Computed values

BaCoSO in Cmcm; DFT-LDA; total magnetic moment per atom: 0.69 μB per atom
intermetallic CoNi$_2$Cu$_2$ in R3m, no. 160, (0001) biaxial strain, ε$_∥$ = +1.5%, ε$_⊥$ = 0; r2SCAN meta-GGA; total magnetic moment per atom: 0.60 μB per atom
VCuCl2F in C2/m, at 1.5 GPa; BLYP; total magnetic moment per atom: 0.00 μB per atom
shandite Co$_3$Sn$_2$S$_2$, -1% isotropic strain within the (0001) plane; DFT (PBEsol); total magnetic moment per atom: 0.14 μB per atom; vs expt.: unstrained Co3Sn2S2 (shandite, R-3m): saturation moment per atom 0.12 μB (single crystal, 5 K, VSM hysteresis loop with fit)
LiFeO$_2$ (lithium iron(III) oxide) in R$\bar{3}$m, no. 166; HSE03; total magnetic moment per atom: 0.25 μB per atom
Ge1 Mn1 O6 Sr2 in P$\bar{3}$m1, no. 164, under 1.5 GPa; DFT (PBEsol) (remark: not the ground state); total magnetic moment per atom: 0.30 μB per atom
intermetallic FePtPdNi in Pmmm, no. 47, +3% isotropic strain within the (001) plane; DFT (PBEsol); total magnetic moment per atom: 1.17 μB per atom
LuFe6Ge3Si3 in P-6m2, +2.4% uniaxial strain along [0001]; LDA (VWN); total magnetic moment per atom: 0.54 μB per atom